Calculated properties

Sr2InMnO5F [No. 47] was studied in PBEsol (remark: not the ground state), where its atomic volume equals 12.8 Å³/atom.
Hf2P [No. 189] (-3% biaxial strain parallel to (0001)) was studied in PBEsol, where its atomic volume equals 16.8 Å³/atom.
HfSiC2 [No. 160] (-1% biaxial strain parallel to (0001)) was studied in PET-MAD-S 1.6+D3(BJ) (machine-learned potential), where its atomic volume equals 12.8 Å³/atom.
Within MACE-MPA-0 (machine-learned potential), W4N3 [No. 139] is found to have an atomic volume of 11.0 Å³/atom.
Within PET-OMat-S (machine-learned potential), TaW4 [No. 12] (+1.2% biaxial strain parallel to (001)) is found to have an atomic volume of 16.7 Å³/atom.
Within PBE, LuMn6Sn4Ge2 [P6/mmm] is found to have an atomic volume of 16.4 Å³/atom.
Experimentally, unstrained SrZrO3 (Pnma) has a volume of 13.79 Å³/atom (diffraction). Within PBEsol, tetragonal SrZrO3 (-2.4% biaxial strain parallel to (001)) is found to have an atomic volume of 13.3 Å³/atom.
In the lab, VP (P63/mmc) shows a volume of 13.62 Å³/atom (diffraction). Within r2SCAN, VP [Fm-3m] (remark: doubtful) is found to have an atomic volume of 13.8 Å³/atom.
Within PBE, ScCu4In3O8 [No. 12] (-0.8% biaxial strain parallel to (001)) is found to have an atomic volume of 13.8 Å³/atom.
ordered Ba0.5Sr0.5Ti0.5Zr0.5O3 [No. 216] was studied in CHGNet 0.3.0 (machine-learned potential), where its atomic volume equals 13.8 Å³/atom.
Ta3VS10 [No. 25] was studied in PBE, where its atomic volume equals 22.1 Å³/atom.
MoSSe [No. 8] was studied in GFN1-xTB (tight binding) (remark: doubtful: it relaxed to a cell whose proportions differ from the given one's by over 8%), where its atomic volume equals 19.0 Å³/atom.
orthorhombic MgSiN2 [Pna21] (+2.4% biaxial strain in the (010) plane) was studied in PBE, where its atomic volume equals 11.3 Å³/atom.
TiWAl [No. 187] (at 7.5 gigapascals) was studied in RPBE, where its atomic volume equals 15.6 Å³/atom.
Within r2SCAN, Ti4NbN5 [I4/m] (+3% biaxial strain in the (001) plane) is found to have an atomic volume of 10.2 Å³/atom.
In experiments on unstrained CoCl2 (R-3m), the volume is 21.09 Å³/atom (diffraction). CdCl2-type CoCl2 [R-3m] (+0.8% uniaxial strain along [11-20]) was studied in vdW-DF-C09, where its atomic volume equals 18.4 Å³/atom.